Simulation summary

| crystal | space group | functional | mean atomic volume at room temperature (r²SCAN, lattice vibrations included) [Å³/atom] | experimental value |
|---|---|---|---|---|
| TiWRe2 | Fm-3m, cubic | r2SCAN, at 300 K with vibrations | 15.20 | - |
| ThPaC2 | R-3m, rhombohedral | r2SCAN, at 300 K with vibrations | 17.95 | - |
| melilite-type Sr2ZnSi2O7 | - | r2SCAN, at 300 K with vibrations | 13.96 | - |
| BaCu2Se2 | I4/mmm, tetragonal | r2SCAN, at 300 K with vibrations | 22.05 | volume 21.52 Å³/atom (diffraction) |
| Li2Tm2Zn15 | R-3m, rhombohedral | r2SCAN, at 300 K with vibrations | 15.60 | - |
| Tm2Cd2Zn15 | R-3m, rhombohedral | r2SCAN, at 300 K with vibrations | 16.21 | - |
| BeB2S4 | I-42m, tetragonal | r2SCAN, at 300 K with vibrations | 14.15 | - |
| Zn5I2O12 | R-3, rhombohedral | r2SCAN, at 300 K with vibrations | 10.83 | - |
| Tm3ScNi8Sn4 | Pm-3m, cubic | r2SCAN, at 300 K with vibrations | 16.08 | - |
| Na2Pd4TlIn | P4/mmm, tetragonal | r2SCAN, at 300 K with vibrations | 17.75 | - |
| B6O | R-3m | r2SCAN, at 300 K with vibrations | 7.41 | volume 7.34 Å³/atom (diffraction) |
| Na4MgBi2 | R3m, rhombohedral | r2SCAN+rVV10, at 300 K with vibrations | 29.07 | - |
| PaZrTc2 | Fm-3m, cubic | r2SCAN, at 300 K with vibrations | 19.00 | - |
| PtAlGe | F-43m, cubic | r2SCAN, at 300 K with vibrations | 17.51 | - |
| LaTaO4 | C2/c, monoclinic | r2SCAN, at 300 K with vibrations | 13.98 | LaTaO4 (Cmc21): volume 13.72 Å³/atom (diffraction) |
| Nb5Co3B10 | C2/m, monoclinic | r2SCAN, at 300 K with vibrations | 9.52 | - |
| Sr2CuO2Cl | R-3m | r2SCAN, at 300 K with vibrations | 21.53 | Sr2CuO2Cl (P3121): volume 21.34 Å³/atom (diffraction) |
| M-NdNbO4 | - | r2SCAN, at 300 K with vibrations | 13.63 | volume 13.22 Å³/atom (diffraction) |
| Ca2RhH6 | Fm-3m, cubic | r2SCAN, at 300 K with vibrations | 10.69 | - |
| trigonal Li2ZrF6 | - | r2SCAN, at 300 K with vibrations | 11.26 | volume 11.12 Å³/atom (diffraction) |
| chalcopyrite LiInS2 | - | r2SCAN, at 300 K with vibrations | 23.15 | LiInS2 (Pna21): volume 22.43 Å³/atom (diffraction) |
| filled skutterudite LaOs4P12 | Im-3, cubic | r2SCAN, at 300 K with vibrations | 15.82 | - |
| KW2O6 | Fm-3m, cubic | r2SCAN, at 300 K with vibrations | 12.87 | - |
| NaLaS2 | I41/amd, tetragonal | r2SCAN, at 300 K with vibrations | 26.05 | - |
| Zr4Ni4Pb3Bi | P-43m, cubic | r2SCAN, at 300 K with vibrations | 20.08 | - |
| SrS2 | I4/mcm, tetragonal | r2SCAN, at 300 K with vibrations | 24.39 | - |
| MoZn9 | P-3m1, trigonal | r2SCAN, at 300 K with vibrations | 14.50 | - |
| RhTeBr | Pnma, orthorhombic | r2SCAN, at 300 K with vibrations | 25.30 | - |
| NbBeB | I41md, tetragonal | r2SCAN, at 300 K with vibrations | 10.16 | - |
| B20 CoSi | - | r2SCAN, at 300 K with vibrations | 10.64 | - |
| RbSn2(PO4)3 | R-3, rhombohedral | r2SCAN, at 300 K with vibrations | 13.60 | volume 13.39 Å³/atom (293 K, diffraction) |
| monoclinic AlNbO4 | - | r2SCAN, at 300 K with vibrations | 11.85 | - |